With HSE06@PBE, we obtain for monoclinic GeSiO₄ (C2) (C2 order with 75% unlike pairs) a calculated band gap of 6.2 eV. Calculations on L12-ordered Fe₃Pd with PBEsol yield a density of states within about 0.2 eV of the Fermi level of 1.102 states/eV per atom, a mean Fermi velocity of 3.157 10⁵ m/s, a spin polarisation near the Fermi level of -67.42 % and a largest spin moment on one atom of 2.662 μB. With PBE, we obtain for hexagonal manganese monoantimonide (-2% biaxial strain in the (0001) plane) a lattice constant a of 4.011 Å, a lattice constant c of 5.671 Å, a density of 7.428 g/cm³, a mean distance to the nearest neighbour of 2.715 Å, a shortest distance from Mn to its first shell of neighbours of 2.715 Å and a longest distance from Mn to its first shell of neighbours of 2.835 Å. In experiments on unstrained MnSb (NiAs type, P63/mmc), a = 4.15, c = 5.78 Å. In experiments on unstrained MnSb (hexagonal, P63/mmc), the density is 6.9 g/cm³ (298 K). With PET-OMAD-S (machine-learned potential), we obtain for orthorhombic GaSc₅N₆ (Amm2) (-1.5% biaxial strain in the (001) plane, other dimensions held) an energy relative to the unstrained cell of 6.985 meV/atom and a mean in-plane stress, positive in tension of -6.015 GPa. Calculations on LuMnO3 (P63cm) with r2SCAN yield a calculated gap between filled and empty bands at the mesh's k-points, which can be wider than the band gap (0 if under 0.1 eV) of 0.94 eV. Calculations on orthorhombic neodymium oxide bromide (Cmme) (+1.5% uniaxial strain along [100]) with PBEsol yield a magnetic moment of 0.0 μB/atom. Calculations on trigonal PbGeCSe (P3m1) with rev-vdW-DF2 yield a volume of 20 Å³/atom. Calculations on gold with PBEsol yield an elastic constant C44 of 37.68 GPa, a Poisson's ratio (Hill average) of 0.430, a longitudinal speed of sound in a polycrystal of 3.313 km/s, a transverse speed of sound in a polycrystal of 1.157 km/s and an elastic Debye temperature of 151.5 K. When Au (Fm-3m) is measured, the C44 is 42 GPa (cubic, single crystal, 296.5 K), the Poisson's ratio is 0.42 (fcc, as drawn), the longitudinal speed of sound is 3240 m/s (293 K, hard drawn), the transverse speed of sound is 1200 m/s, or 1.2 km/s (293 K, hard-drawn) and the Debye temperature is 165 K (low-temperature value). With PET-OMat-S (machine-learned potential), we obtain for tetragonal lithium aluminide (P4/mmm) a volume of 15 Å³/atom. Calculations on rhombohedral Zn₂SnGeO₆ (R3) with PBE yield a volume of 11 Å³/atom. With r2SCAN, we obtain for HfGe3O8 (Cmmm) a calculated smallest direct gap of 2.637 eV. With PBEsol, we obtain for tetragonal NbCo₂Mo (P4mm) a volume of 13 Å³/atom. Calculations on tetragonal Sr₂NbPbO₆ (P4/mmm) (at 12 GPa) with PBE (remark: doubtful) yield a volume of 14 Å³/atom. With GFN1-xTB (tight binding), we obtain for 2H-tungsten(IV) selenide (P6₃/mmc) an elastic constant C33 of 77.24 GPa, an elastic constant C44 of 17.52 GPa and a Poisson's ratio (Hill average) of 0.207. Experimentally, WSe2 (2H, P63/mmc) has a C33 of 52.1 GPa (few layers, 300 K, Raman spectroscopy with linear chain analysis) and a C44 of 18.6 GPa (few layers, 300 K, Raman spectroscopy with linear chain analysis). With HSE06, we obtain for t-hafnium dioxide a calculated band gap of 6.3 eV. When HfO2 (phase not stated) is measured, the band gap is 5.6 eV (approximate, gate dielectric). With PBE+U, we obtain for tetragonal Na₃CdNi₂F₉ (P4/mmm) a volume of 14 Å³/atom.